How well do first-principles methods describe C4H7N5O (P-1)?

Volume. In the lab it is 8.73 Å³/atom (100 K, diffraction). Calculations give 8.34 Å³/atom with r2SCAN+rVV10.